Calculated properties

formula & space group & system & method & remark & result & expt. \\
\hline
VWGe2Si2 & P4/mmm & -2% biaxial strain in the (001) plane & optB86b-vdW & - & volume 13.7 Å³ per atom & - \\
HfZrTiSiO8 & P2 & -1% biaxial strain in the (100) plane & DFT-LDA & - & electron effective mass 0.90 electron masses & - \\
sodium metatantalate (NaTaO$_{3}$) & R3c & - & HSE06 hybrid DFT & - & theoretical band gap 4.15 eV & NaTaO3 (phase not stated): band gap = 4.0 eV (powder, NiO-loaded photocatalyst) \\
tungsten(IV) sulfide (WS$_{2}$) & P6$_{3}$/mmc & under uniaxial strain of +2% in the [11$\bar{2}$0] direction & r2SCAN+D3(BJ) & without LO-TO splitting & highest zone-center phonon 441 cm⁻¹ & unstrained WS2 (P63/mmc): highest zone-centre phonon = 438.3 cm⁻¹ (powder, 300 K, infrared reflectance) \\
ordered Li$_{3}$P$_{0.5}$As$_{0.5}$ & P$\bar{6}$m2 & +3% (10$\bar{1}$0) biaxial strain & GW (G0W0 from PBE) & - & theoretical band gap 1.33 eV & - \\
ordered In$_{0.25}$Ga$_{0.75}$Se & P3m1 & - & r2SCAN meta-GGA & - & electron effective mass 0.12 electron masses & - \\
Sr2SnTiO6 & P4/mmm & - & DFT (PBEsol) & - & theoretical band gap 1.84 eV & - \\
AlAsO4 & P3121 & +4.5% biaxial strain in the (0001) plane & PBE0@PBE & - & theoretical smallest direct gap 6.713 eV & - \\
AgLi$_{3}$H$_{8}$N$_{4}$ & I$\bar{4}$ & +3% (001) biaxial strain & DFT (PBEsol) & - & volume 8.6 Å³ per atom & - \\
purple plague (gold dialuminide) & - & - & PET-OMat-S (machine-learned potential) & - & longitudinal speed of sound in a polycrystal 3.331 km/s; transverse speed of sound in a polycrystal 0.661 km/s; elastic Debye temperature 85.08 K & Debye temperature = 192 K (from 197Au recoil-free fraction, Mössbauer recoil-free fraction) \\
copper diphosphide (CuP$_{2}$) & P2$_{1}$/c & +0.5% (010) biaxial strain & DFT (PBE) & - & theoretical smallest direct gap 0.870 eV & - \\
GeBiSbTe4 & - & sheet & DFT (PBE) & - & ionization energy 5.08 eV & - \\